DFT results

r²SCAN+SOC run on Sn3Si4C3 (space group R3m) finished: DOS within ~0.2 eV of E_F = 0.164 states/eV per atom
AM05 run on HfFeNiSi2 (space group I-4m2) finished: DOS within ~0.2 eV of E_F = 0.587 states/eV per atom
MS0 run on Au2Ag3 (space group R-3m) finished: cell volume per atom = 16.8 Å^3/atom
WC run on 3C-SiC (space group F-43m) finished: cell volume per atom = 10.3 Å^3/atom [experimental value: volume 10.35 Å³/atom (diffraction)]
DFT (PBEsol) run on V3HfCN3 (space group I4mm) finished: enthalpy of formation = -1.10 eV per atom
optPBE-vdW run on hexagonal InGaO3 (space group P63/mmc) finished: cell volume per atom = 12.1 Å^3/atom [experimental value: volume 11.42 Å³/atom (diffraction)]
MACE-MPA-0 (machine-learned potential) run on Fe3Sn2Pb (space group P-6m2) finished: G_Hill = 43.95 GPa, VRH Young's modulus = 113.4 GPa, C11 = 171.4 GPa, C12 = 88.87 GPa, C13 = 39.66 GPa, C33 = 146.2 GPa
PET-OMAD-S (machine-learned potential) run on Sn3TeSeI2 (space group Cm) finished: enthalpy of formation = -0.47 eV per atom
hybrid DFT (HSE06) run on Ti4RhAu3 (space group I4/mmm) (remark: without LO-TO splitting) finished: maximum zone-center phonon frequency (no LO-TO splitting) = 284 cm^-1
DFT (r2SCAN) run on NaCdPSe4 (space group I-4) finished: min. optical phonon freq. at Γ (imag. as negative) = 20.58 cm^-1, average ε_∞ = 4.667, long-wavelength index of refraction (isotropic average) = 2.160, birefringence n_∥ − n_⊥ relative to the optic axis = -0.014
M11 run on half-Heusler TiPtGe (space group F-43m) finished: theoretical band gap E_g = 5.95 eV
PBEsol+DMFT run on Ba2CoGa (space group R3m), +1% uniaxial strain along [11-20] finished: maximum long-time d-shell magnetic moment in the paramagnetic phase = 0.358 Bohr magnetons, maximum instantaneous local moment of a d shell = 1.448 Bohr magnetons, mass enhancement m*/m = 1.267